Relaxed structures from a DFT study of Mo on As's site in As2Se3 (C2/m)

They can include metastable forms and reference structures, such as a clean host or a free molecule. Learned potentials proposed many of the starting structures, and made any amorphous part.

A periodic cell (19 As, 1 Mo and 30 Se atoms, net moment 3 μB), relaxed in DD-RSH-CAM:
50
Lattice="-0.8078 0 9.4708 6.8407 -9.333 0.0162 6.8407 9.333 0.0162" pbc="T T T"
Se 5.043 -1.838 0.246
Se 5.04 1.837 0.243
Se 5.007 -5.605 0.323
Se 5.008 5.607 0.321
Se 11.822 0 0.357
As 9.545 -3.719 1.316
As 2.764 -1.846 1.323
As 9.544 0.002 1.331
As 2.765 1.849 1.325
As 9.543 3.72 1.316
Se 7.051 -3.767 2.701
Se 7.019 -0.001 2.698
Se 7.05 3.766 2.701
Se 7.134 -7.47 2.773
Se 7.132 7.469 2.773
Se 10.223 -1.855 3.228
Se 10.221 1.853 3.226
Se 3.476 -3.772 3.282
Se 3.505 -0.002 3.254
Se 3.479 3.768 3.283
As 7.969 -1.88 4.036
As 7.967 1.877 4.035
As 8.072 -5.602 4.12
As 1.264 -0.002 4.106
As 8.07 5.6 4.12
As 4.774 -1.934 5.301
As 4.776 1.932 5.3
As 4.787 -5.623 5.399
As 4.786 5.622 5.395
As 11.654 -0.001 5.45
Se 9.419 -3.706 6.34
Se 2.59 -1.845 6.323
Se 2.591 1.843 6.324
Se 9.419 3.705 6.342
Se 9.429 0 6.353
Se 5.788 -3.747 6.698
Se 5.644 -0.001 6.686
Se 5.787 3.746 6.696
Se 5.773 -7.48 6.778
Se 5.774 7.478 6.775
Mo 3.404 -0.003 8.024
As 3.39 -3.762 8.206
As 10.177 -1.857 8.174
As 10.177 1.856 8.174
As 3.391 3.761 8.204
Se 7.92 -5.64 9.212
Se 7.881 -1.891 9.2
Se 7.88 1.885 9.199
Se 7.919 5.635 9.211
Se 1.123 0 9.274

A periodic cell (19 As, 1 Mo and 30 Se atoms, charge -1, net moment 2 μB), relaxed in DD-RSH-CAM with forces of up to 0.12 eV/Å left:
50
Lattice="-0.8078 0 9.4708 6.8407 -9.333 0.0162 6.8407 9.333 0.0162" pbc="T T T"
Se 5.083 1.726 0.104
Se 5.07 -1.942 0.199
Se 4.961 -5.627 0.33
Se 11.77 -0.026 0.316
Se 4.969 5.604 0.282
As 2.859 1.733 1.206
As 9.532 -3.8 1.289
As 2.795 -1.862 1.255
As 9.464 -0.019 1.31
As 9.503 3.751 1.417
Se 7.158 -7.496 2.685
Se 7.045 -3.805 2.714
Se 7.023 -0.025 2.698
Se 7.051 3.77 2.677
Se 7.123 7.505 2.742
Se 3.498 3.757 3.141
Se 3.46 -3.764 3.182
Se 10.2 -1.885 3.181
Se 3.547 -0.035 3.161
Se 10.211 1.845 3.243
As 8.11 -5.654 4.033
As 1.313 0.009 4.032
As 7.955 1.859 4.024
As 7.978 -1.912 4.051
As 8.075 5.631 4.059
As 4.728 5.741 5.322
As 11.605 0.057 5.402
As 5.065 2.085 5.389
As 4.778 -5.565 5.461
As 4.615 -1.759 5.912
Se 2.81 1.773 6.244
Se 9.363 -3.733 6.296
Se 9.379 0.011 6.293
Se 9.379 3.696 6.305
Se 2.296 -1.951 6.387
Se 5.828 4.013 6.681
Se 5.699 7.541 6.734
Se 5.748 -7.47 6.757
Se 6.029 0.534 6.904
Se 5.672 -3.808 6.951
Mo 3.659 -0.195 7.801
As 10.093 -1.852 8.137
As 3.379 3.726 8.137
As 3.268 -3.868 8.233
As 10.11 1.839 8.223
Se 1.344 -0.053 9.048
Se 7.939 -5.677 9.127
Se 7.82 -1.875 9.172
Se 7.834 1.881 9.237
Se 7.808 5.562 9.289

A periodic cell (19 As, 1 Mo and 30 Se atoms, charge -2, net moment 1 μB), relaxed in DD-RSH-CAM:
50
Lattice="-0.8078 0 9.4708 6.8407 -9.333 0.0162 6.8407 9.333 0.0162" pbc="T T T"
Se 5.081 1.705 0.106
Se 5.09 -1.925 0.157
Se 4.994 -5.67 0.322
Se 4.946 5.61 0.321
Se 11.751 -0.068 0.351
As 2.834 -1.907 1.208
As 2.863 1.678 1.199
As 9.523 -3.811 1.309
As 9.455 -0.011 1.326
As 9.553 3.779 1.396
Se 7.167 -7.54 2.726
Se 7.025 -3.834 2.729
Se 6.998 -0.029 2.728
Se 7.081 3.783 2.699
Se 7.157 7.461 2.803
Se 3.52 -3.777 3.183
Se 10.157 -1.913 3.197
Se 3.563 -0.044 3.196
Se 3.483 3.739 3.164
Se 10.207 1.805 3.26
As 8.094 -5.676 4.05
As 7.948 1.863 4.022
As 7.937 -1.93 4.068
As 1.339 -0.022 4.074
As 8.155 5.628 4.106
As 4.667 5.715 5.322
As 11.568 -0.003 5.422
As 5.05 2.116 5.37
As 4.881 -5.632 5.486
As 4.618 -1.383 5.925
Se 9.311 -3.774 6.329
Se 9.34 -0.03 6.307
Se 2.799 1.813 6.272
Se 9.44 3.66 6.312
Se 2.26 -2.005 6.458
Se 5.83 4.013 6.664
Se 5.654 7.477 6.743
Se 5.754 -7.59 6.787
Se 5.741 -3.92 6.888
Se 6.037 0.566 6.92
Mo 3.643 -0.175 7.775
As 3.382 -3.831 8.082
As 3.357 3.713 8.145
As 10.055 -1.865 8.162
As 10.14 1.854 8.252
Se 1.33 -0.086 9.048
Se 7.941 -5.723 9.13
Se 7.787 -1.891 9.196
Se 7.847 1.883 9.245
Se 7.88 5.552 9.252

A periodic cell (19 As, 1 Mo and 30 Se atoms, charge -3), relaxed in DD-RSH-CAM with forces of up to 0.10 eV/Å left:
50
Lattice="-0.8078 0 9.4708 6.8407 -9.333 0.0162 6.8407 9.333 0.0162" pbc="T T T"
Se 5.073 1.687 0.032
Se 5.093 -1.88 0.087
Se 4.9 5.57 0.225
Se 5.041 -5.636 0.29
Se 11.765 -0.106 0.29
As 9.467 -3.794 1.198
As 2.837 -1.941 1.171
As 2.912 1.666 1.287
As 9.657 3.689 1.484
As 9.576 0.18 1.563
Se 7.076 3.829 2.675
Se 7.302 -7.597 2.751
Se 7.066 -3.812 2.824
Se 7.022 0.095 2.827
Se 7.216 7.485 2.801
Se 10.483 1.84 3.059
Se 3.59 3.718 3.146
Se 3.563 -3.806 3.241
Se 3.671 -0.041 3.232
Se 10.195 -1.861 3.259
As 8.242 -5.713 4.093
As 7.996 -1.928 4.144
As 1.444 -0.039 4.113
As 8.167 5.628 4.095
As 7.583 1.997 4.222
As 5.249 2.131 5.189
As 4.639 5.711 5.259
As 11.442 -0.006 5.383
As 4.814 -5.642 5.465
As 4.556 -1.373 5.909
Se 9.266 -3.802 6.237
Se 9.229 0.012 6.361
Se 2.598 1.717 6.411
Se 9.379 3.667 6.368
Se 2.223 -1.97 6.461
Se 5.819 4.025 6.607
Se 5.613 7.505 6.648
Se 5.708 -7.61 6.729
Se 5.742 -3.943 6.83
Se 5.955 0.567 6.887
Mo 3.562 -0.157 7.726
As 3.257 3.594 8.036
As 3.415 -3.888 8.125
As 9.997 -1.867 8.2
As 10.102 1.801 8.211
Se 1.3 -0.097 9.123
Se 7.908 -5.74 9.195
Se 7.763 -2 9.169
Se 7.862 1.898 9.284
Se 7.902 5.586 9.268

A periodic cell (19 As, 1 Mo and 30 Se atoms, charge -3, net moment 2 μB), relaxed in DD-RSH-CAM:
50
Lattice="-0.8078 0 9.4708 6.8407 -9.333 0.0162 6.8407 9.333 0.0162" pbc="T T T"
Se 5.11 1.718 0.037
Se 5.097 -1.956 0.162
Se 11.792 -0.059 0.244
Se 5.01 -5.616 0.298
Se 4.931 5.684 0.32
As 9.494 -3.79 1.186
As 2.804 -1.919 1.204
As 2.91 1.745 1.295
As 9.552 0.151 1.535
As 9.651 3.624 1.527
Se 7.335 -7.531 2.682
Se 7.05 3.803 2.678
Se 7.069 0.078 2.783
Se 7.209 7.515 2.787
Se 7.053 -3.806 2.875
Se 10.544 1.833 3.018
Se 3.596 3.768 3.121
Se 3.695 -0.034 3.198
Se 3.518 -3.822 3.252
Se 10.206 -1.827 3.263
As 8.254 -5.666 4.096
As 1.473 0.003 4.071
As 8.109 5.613 4.077
As 8.019 -1.921 4.17
As 7.596 1.964 4.226
As 5.248 2.04 5.144
As 4.673 5.714 5.253
As 11.484 0.009 5.404
As 4.67 -5.6 5.454
As 4.63 -1.748 5.934
Se 9.295 -3.771 6.192
Se 2.298 -1.933 6.322
Se 9.27 0.036 6.341
Se 2.516 1.716 6.448
Se 9.286 3.697 6.366
Se 5.777 3.966 6.569
Se 5.68 -7.509 6.725
Se 5.664 7.506 6.669
Se 5.973 0.548 6.843
Se 5.661 -3.877 6.904
Mo 3.623 -0.199 7.793
As 3.284 3.486 7.967
As 10.071 1.769 8.182
As 3.275 -3.895 8.255
As 10.06 -1.893 8.253
Se 1.353 -0.077 9.133
Se 7.914 -5.728 9.193
Se 7.79 -1.97 9.16
Se 7.84 1.877 9.292
Se 7.827 5.632 9.293

A periodic cell (19 As, 1 Mo and 30 Se atoms, charge -4, net moment 1 μB), relaxed in DD-RSH-CAM with forces of up to 0.10 eV/Å left:
50
Lattice="-0.8078 0 9.4708 6.8407 -9.333 0.0162 6.8407 9.333 0.0162" pbc="T T T"
Se 5.074 -1.92 0.112
Se 5.061 1.692 0.075
Se 5.016 -5.637 0.239
Se 11.769 -0.075 0.234
Se 4.906 5.699 0.333
As 9.466 -3.813 1.217
As 2.816 -1.926 1.17
As 2.872 1.689 1.274
As 9.657 3.694 1.467
As 9.575 0.177 1.552
Se 7.272 -7.571 2.736
Se 7.04 -3.828 2.826
Se 7.128 3.803 2.775
Se 7.204 7.472 2.82
Se 7.095 0.096 2.876
Se 10.598 1.827 2.993
Se 3.559 3.723 3.099
Se 3.584 -3.787 3.23
Se 3.654 -0.03 3.183
Se 10.175 -1.884 3.272
As 8.217 -5.693 4.074
As 1.436 -0.041 4.084
As 8.21 5.633 4.138
As 7.976 -1.922 4.158
As 7.798 1.97 4.314
As 5.463 2.107 5.229
As 4.637 5.673 5.284
As 4.757 -5.643 5.427
As 11.397 -0.027 5.356
As 4.573 -1.332 5.918
Se 9.263 -3.837 6.242
Se 9.189 0.003 6.303
Se 9.322 3.699 6.314
Se 2.201 -1.957 6.413
Se 2.541 1.774 6.414
Se 5.867 4.034 6.644
Se 5.594 7.481 6.643
Se 5.644 -7.613 6.698
Se 5.718 -3.988 6.814
Se 6 0.545 6.958
Mo 3.583 -0.153 7.757
As 3.229 3.513 7.971
As 3.356 -3.834 8.089
As 10.089 1.802 8.202
As 9.996 -1.92 8.254
Se 1.299 -0.101 9.094
Se 7.894 -5.731 9.176
Se 7.743 -1.99 9.175
Se 7.844 1.901 9.312
Se 7.878 5.588 9.252

A periodic cell (20 As and 30 Se atoms), relaxed in HSE06:
50
Lattice="-0.8078 0 9.4708 6.8407 -9.333 0.0162 6.8407 9.333 0.0162" pbc="T T T"
Se 4.959 -5.579 0.32
Se 5.004 -1.848 0.295
Se 11.806 0.01 0.333
Se 5.025 1.885 0.272
Se 5.001 5.624 0.289
As 9.551 -3.718 1.314
As 2.709 -1.846 1.3
As 9.531 0.027 1.343
As 2.736 1.883 1.33
As 9.528 3.749 1.328
Se 7.133 -7.441 2.733
Se 7.099 -3.728 2.743
Se 7.052 0.011 2.734
Se 7.038 3.759 2.73
Se 7.09 7.499 2.718
Se 3.412 -3.739 3.196
Se 10.264 -1.819 3.219
Se 3.461 0.005 3.218
Se 10.229 1.888 3.188
Se 3.478 3.752 3.219
As 8.095 -5.575 4.09
As 8.039 -1.845 4.071
As 1.231 0.016 4.056
As 8.005 1.887 4.056
As 8.025 5.62 4.061
As 4.824 -5.59 5.447
As 4.813 -1.859 5.424
As 4.807 1.878 5.411
As 4.803 5.624 5.421
As 11.658 0.023 5.456
Se 9.423 -3.707 6.299
Se 2.595 -1.862 6.291
Se 9.425 0.034 6.313
Se 2.594 1.887 6.296
Se 9.428 3.742 6.319
Se 5.775 0.009 6.749
Se 5.771 3.756 6.746
Se 5.788 -7.45 6.781
Se 5.79 -3.733 6.773
Se 5.783 7.498 6.764
As 3.331 3.739 8.15
As 3.318 -3.725 8.172
As 10.169 -1.849 8.21
As 3.35 0.01 8.183
As 10.128 1.878 8.171
Se 7.888 -5.597 9.226
Se 7.879 -1.875 9.205
Se 1.049 0.029 9.212
Se 7.861 1.883 9.172
Se 7.876 5.642 9.192

A periodic cell (20 As and 30 Se atoms), relaxed in DD-RSH-CAM:
50
Lattice="-0.8078 0 9.4708 6.8407 -9.333 0.0162 6.8407 9.333 0.0162" pbc="T T T"
Se 5.073 1.897 0.243
Se 5.001 -5.585 0.31
Se 5.048 -1.845 0.279
Se 11.841 0.009 0.31
Se 5.036 5.621 0.268
As 9.579 -3.718 1.326
As 2.742 -1.845 1.301
As 9.54 0.025 1.338
As 2.747 1.881 1.324
As 9.55 3.745 1.332
Se 7.2 -7.442 2.735
Se 7.109 0.004 2.734
Se 7.091 3.767 2.724
Se 7.151 7.499 2.728
Se 7.162 -3.727 2.767
Se 3.474 -3.736 3.197
Se 10.333 -1.819 3.214
Se 3.524 0.005 3.216
Se 10.267 1.892 3.196
Se 3.544 3.756 3.217
As 8.165 -5.572 4.124
As 8.115 -1.849 4.104
As 1.294 0.017 4.077
As 8.038 1.889 4.069
As 8.086 5.62 4.08
As 4.834 -5.587 5.42
As 4.828 -1.858 5.395
As 11.667 0.028 5.434
As 4.833 1.884 5.387
As 4.802 5.63 5.383
Se 9.42 -3.703 6.267
Se 2.61 -1.859 6.282
Se 9.43 0.038 6.295
Se 2.615 1.883 6.272
Se 9.44 3.747 6.307
Se 5.788 0.007 6.747
Se 5.777 3.769 6.741
Se 5.792 -7.445 6.784
Se 5.805 -3.728 6.754
Se 5.782 7.5 6.753
As 3.352 -3.724 8.162
As 10.189 -1.834 8.192
As 3.392 0.017 8.169
As 10.171 1.887 8.178
As 3.374 3.738 8.156
Se 7.906 -5.597 9.243
Se 7.889 -1.868 9.216
Se 1.07 0.03 9.217
Se 7.877 1.889 9.19
Se 7.898 5.643 9.193
